## alpha-GeSe (space group Pnma), sheet, 1 layer
rVV10 results
ionization potential: 4.78 eV
expt.: GeSe (orthorhombic (GeS-type, Pnma)): ionisation energy 5.47 eV (photoemission)

## CrCl₃ (chromium trichloride), nanosheet
MS2 results
maximum local spin moment: 2.695 Bohr magnetons

## Sr2ZrSnO6 (space group I4/m), (100) surface, 8.7 Å film
DFT-PBE results
⟨d_NN⟩: 2.132 angstrom
film thickness (nucleus to nucleus): 7.891 angstrom
shortest nearest-neighbor distance: 1.933 angstrom

## ZrSiTe (zirconium silicon telluride) (space group P4/nmm, #129), neutral Si_{Te} center, calculated in a cell of 24 atoms
SCAN results
calculated electronic gap between occupied and empty levels: 0.000 eV

## NbW₂CN₂ (space group C2, #5), neutral W_{Nb} center, calculated in a cell of 24 atoms
DFT-PBEsol results
electronic DOS in a window of about ±0.4 eV centered on the Fermi energy: 0.318 states/eV per atom

## L12 PtNi₃ (space group Pm3̄m, #221)
DFT (LDA) results
electronic DOS in a window of about ±0.2 eV centered on the Fermi energy: 1.769 states/eV per atom
spin polarisation of the electronic states near the Fermi level: -61.59 %
maximum local spin moment: 0.650 Bohr magnetons

## HfSeTe (space group P3m1), sheet, 3 layers
vdW-DF-cx results
electronic DOS in a window of about ±0.2 eV centered on the Fermi energy: 0.197 states/eV per atom

## MgCd3S3Se (space group R3m), neutral Cd vacancy (next to 1 S and 3 Se), 32-atom cell
PBEsol+D3(BJ) results
remark: doubtful: the moment doesn't fit the electron count, so bands are partly filled on this k-mesh
net magnetic moment of the simulation cell (spin only): 0.531 Bohr magnetons
maximum local spin moment: 0.114 Bohr magnetons

## ordered Ga₀.₂₅Al₀.₇₅N (space group Pm, #6), Zn_{Al} center (site 2 of 6), 1-in-12 replacement
PET-OMAD-S (machine-learned potential) results
substitutional energy: 3.77 eV

## CrSi2-type niobium digermanide
DFT (LDA) results
remark: doubtful: it includes the strain energy of another functional's geometry
heat of formation: -0.44 eV/atom
expt.: formation enthalpy -87.1 kJ/mol (hexagonal, 298 K, derived from disproportionation temperature and thermodynamic data)

## RbKCl2 (space group R-3m), (11-20) surface, 6.8 Å film
DFT-PBEsol results
ionization potential: 5.57 eV

## CdGePAs (space group R3m, #160), Se_{As} center, 1-in-7 replacement
DFT-PBEsol results
substitutional energy: -0.93 eV

## YSc₃InN₅ (space group R3m, #160), Si_{N} center (site 4 of 5), 1-in-15 replacement
DFT-r2SCAN results
lattice parameter a: 3.335 angstrom
c: 40.17 angstrom
average distance from the dopant site to its 6 nearest neighbors: 2.527 angstrom
relative variation of the volume per atom: 4.586 %

## rhombohedral bismuth iodide
DFT (LDA) results
calculated minimum direct band gap: 2.256 eV
expt.: smallest direct gap 1.96 eV (single crystal, spectroscopic ellipsometry)

## CrAu₄ (space group I4/m, #87), (110) facet, 9.3 Å thick layer
DFT-PBE results
⟨d_NN⟩: 2.819 angstrom
film thickness (nucleus to nucleus): 8.058 angstrom
shortest nearest-neighbor distance: 2.776 angstrom

## MnSnO3 (space group R3c), Bi substituting for Sn, 1 in 8
DFT-r2SCAN results
remark: doubtful: it includes the strain energy of another functional's geometry
substitutional energy: 2.32 eV